PET-OMAD-S (machine-learned potential) predicts that Ge3Si2 (R-3m) (+1.2% biaxial strain in the (0001) plane) has an E(ε) − E(0) of 3.110 meV per atom and a mean in-plane normal stress in the tension-positive convention of 1.903 GPa.

PBEsol gives CuHV₂O₆ (R3) a crystal density of 4.805 g/cm3, an average nearest-neighbor distance of 1.679 Å, an a of 4.718 Å, a lattice parameter c of 14.12 Å and an avg. NN distance at the Cu site (6 neighbors) of 2.083 Å.

PET-OMat-S (machine-learned potential) gives Ni₃O₂F₄ (Pmn2₁) (remark: not the ground state) a V/N of 11.2 Å³ per atom.

PBE gives a two-dimensional structure of CoC₂N₂S₂ a net spin moment of 0.14 Bohr magnetons per atom.

PBE predicts that Hf₂TiSe₆ (Immm) has a V/N of 22.7 Å³ per atom.

GW (G₀W₀@PBE) predicts that Li₂PbHfSe₄ (Pmm2) (P = 3 GPa) has a calculated band-gap energy of 0.73 eV.

PBEsol predicts that TiNiGe half-Heusler has a B0 of 160 GPa.

PBEsol gives Y₃GaAlN₅ (Cm) a crystal density of 5.816 g/cm3, an average nearest-neighbor distance of 2.142 Å, an a of 10.62 Å, a b of 3.226 Å, a lattice parameter c of 8.043 Å and a conventional unit-cell parameter β of 116.0 deg.

PBEsol predicts that Mn2FeTe3 (R-3c) (-3% biaxial strain in the (0001) plane) (remark: doubtful) has an E(ε) − E(0) of 14.14 meV per atom.

r²SCAN+D3(BJ) gives Cs₂AuPI₆ (P4/mmm) (remark: doubtful: the k-mesh, or the interpolation on it, may be too coarse) a density of states within about 0.2 eV of the Fermi energy of 0.155 states/eV per atom.

PBEsol predicts that TiNbMo₂N₄ (Cm) (P = 1.5 GPa) has an a of 10.28 Å, a b of 2.942 Å, a lattice parameter c of 5.364 Å, a crystal density of 8.163 g/cm3, an average nearest-neighbor distance of 2.078 Å and a minimum first-shell distance around N of 1.999 Å.

PBE0@PBE gives CuPt-ordered GaP₀.₅As₀.₅ (under biaxial strain of +2% in the (0001) plane) a calculated band-gap energy of 2.05 eV. In experiments on unstrained GaP0.5As0.5 (alloy, F-43m), the band gap is 2.05 eV.

WC predicts that HfRhGe (P-62m) has a density of states within about 0.2 eV of the Fermi energy of 0.659 states/eV per atom.

LAK gives BaPbTi₂O₆ (Pmm2) (remark: doubtful: it includes the strain energy of another functional's geometry) a ΔEf of -3.04 eV atom⁻¹.

LDA predicts that a two-dimensional structure of MoReS₄ (+3% equibiaxial in-plane strain) has an E_vac − EF of 4.64 eV.

PBE predicts that RbO₃Br (R3m) (with the lattice vectors of CsO₃Br) has an effective mass of electrons of 1.04 m₀.

PBE predicts that Hf₂WC₃ (I4/mmm) has a ΔEf of -0.59 eV atom⁻¹.

PBEsol predicts that tetragonal PbTiO₃ (remark: doubtful) has an effective mass of electrons of 0.78 m₀.

vdW-DF predicts that HfSSe (P3m1) (under biaxial strain of +0.5% in the (0001) plane) has a lowest ω_opt(Γ) (< 0 if imaginary) of 92.31 1/cm.

PBE gives Ti₂TaWCo₈ (R3m) ((0001)-plane biaxial strain: +2%, cell clamped out of plane) an average nearest-neighbor distance of 2.484 Å, a minimum first-shell distance around Ta of 2.745 Å and a d_max from Ta to its first coordination shell of 2.974 Å.

r²SCAN gives CuO (P4₂/mmc) (under uniaxial strain of +2% in the [110] direction) a calculated band-gap energy of 0.00 eV.

vdW-DF2 predicts that LiTl₂InF₆ (Fm-3m) (under uniaxial strain of +2% in the [001] direction) has an E(ε) − E(0) of 0.474 meV per atom and a σ (uniaxial, tension positive) of 0.444 GPa.

PBE predicts that alpha-LiAlO₂ (under biaxial strain of -1% in the (0001) plane) has a V/N of 8.1 Å³ per atom. In the lab, unstrained LiAlO2 (P41212) shows a volume of 10.43 Å³/atom (345 K, diffraction).

LDA predicts that CsNO (Amm2) has a ΔEf of -0.48 eV atom⁻¹.